Computed values

Calculations on InBiV2O8 in I-4 with hybrid DFT (HSE06) yield a calculated energy band gap of 2.84 eV.
Calculations on Y2TeS in R3m with hybrid DFT (HSE06) yield a calculated energy band gap of 0.00 eV.
Calculations on Rb2MgMnF6 in P4/mmm (+1.5% biaxial strain in the (001) plane) with PBEsol+U (remark: not the ground state) yield a calculated energy band gap of 3.51 eV.
With hybrid DFT (HSE06), we obtain for BiFeO3 in R3m a calculated energy band gap of 2.70 eV.
With DFT (PBEsol), we obtain for Ca2Co2Cu in Immm a calculated energy band gap of 0.00 eV.
Calculations on NiCoAl2 in P4/mmm with DFT (PBEsol) yield a calculated energy band gap of 0.00 eV.
Calculations on MnFe2MgN in P4/mmm with hybrid DFT (HSE06) yield a calculated energy band gap of 0.00 eV.
With DFT (r2SCAN), we obtain for Zn2In2GaGe in P1 (+1.6% biaxial strain in the (001) plane) a calculated energy band gap of 0.00 eV.
Calculations on C16H4Cl4N4 in P-1 (at 0.5 GPa) with HSE06+D3 yield a calculated energy band gap of 2.33 eV.
With hybrid DFT (HSE06), we obtain for Zn2Cd3S3Te2 in R3m a calculated energy band gap of 0.74 eV.
Calculations on Sn5Si4C3 in Pm (on the lattice of Ge5Si4C3) with DFT (PBEsol) yield a calculated energy band gap of 0.00 eV.
Calculations on Ba2CdSeO6 in Fm-3m with BEEF-vdW yield a calculated energy band gap of 0.00 eV.
With QSGW, we obtain for hexagonal lithium peroxide in P63/mmc (-1.5% biaxial strain in the (10-10) plane) a calculated energy band gap of 7.55 eV. As measured, unstrained LiO (P63/mmc) has an optical gap of 3.0 eV (powder, 295 K, UV/Vis diffuse reflectance).
With r2SCAN-L, we obtain for InAl7N2P6 in Pmm2 (+1.2% uniaxial strain along [010]) a calculated energy band gap of 0.00 eV.
Calculations on SrMgYTaO6 in F-43m with vdW-DF-cx yield a calculated energy band gap of 3.14 eV.
With revM06, we obtain for C24H15F6O8NS8 in P-1 a calculated energy band gap of 1.97 eV.
Calculations on CsCdCoH6 in P312 with DFT (r2SCAN) yield a calculated energy band gap of 2.30 eV.
With DFT (PBEsol), we obtain for monoclinic strontium aluminate (-0.5% biaxial strain in the (100) plane) a calculated energy band gap of 4.21 eV. As measured, unstrained SrAl2O4 (P21) has an optical gap of 6.5 eV (onset of fundamental absorption in VUV spectra).
With rVV10, we obtain for C18H10Cl2O2S2 in P-1 (at 2 GPa) a calculated energy band gap of 1.15 eV. As measured, C18H10Cl2O2S2 (P-1) at ambient pressure has an optical gap of 2.08 eV (295 K, optical spectroscopy).
With hybrid DFT (HSE06), we obtain for Na2Li2MgZnTe4 in Cm (+3.6% uniaxial strain along [010], other dimensions held) a calculated energy band gap of 1.88 eV.
Calculations on GaInAl2N4 in C2/m with hybrid DFT (HSE06) yield a calculated energy band gap of 3.42 eV.
With hybrid DFT (HSE06), we obtain for calcium carbide in I4/mmm a calculated energy band gap of 2.44 eV.
Calculations on La3NbO7 in Pnma (+1.2% biaxial strain in the (100) plane) with r2SCAN+SOC yield a calculated energy band gap of 3.49 eV. In the lab, unstrained La3NbO7 (phase not stated) shows a band gap of 3.9 eV (powder).
Calculations on Ni3Ti-type TiPt3 (+1.12% shear strain between [0001] and [11-20]) with DFT (r2SCAN) yield a calculated energy band gap of 0.00 eV.
With LDA (VWN), we obtain for NbSn2S6 in C2/m a calculated energy band gap of 0.00 eV.
With HISS, we obtain for TiAu4 in I4/m (+1.5% uniaxial strain along [100]) a calculated energy band gap of 0.00 eV.
With DFT (r2SCAN), we obtain for Ti3Ta2N4 in C2/m (at 4 GPa) a calculated energy band gap of 0.00 eV.
Calculations on RuCo3GeSi3 in R3 (-3% biaxial strain in the (0001) plane) with DFT (PBEsol) yield a calculated energy band gap of 0.00 eV.
With HSE06+D3(BJ), we obtain for Hf3S2Se2Te2 in P3m1 (+1.8% shear strain between [1-100] and [0001]) a calculated energy band gap of 0.00 eV.
Calculations on MoTeSe in Pmn21 with WC yield a calculated energy band gap of 0.00 eV.
Calculations on scheelite lutetium orthovanadate (-0.8% biaxial strain in the (001) plane) with DD-RSH-CAM yield a calculated energy band gap of 5.57 eV. When unstrained LuVO4 (I41/amd) is measured, the band gap is 3.87 eV (luminescence excitation spectra).
Calculations on YPd5Se in P4/mmm (on the lattice of YPd5Te) with HSEsol yield a calculated energy band gap of 0.00 eV.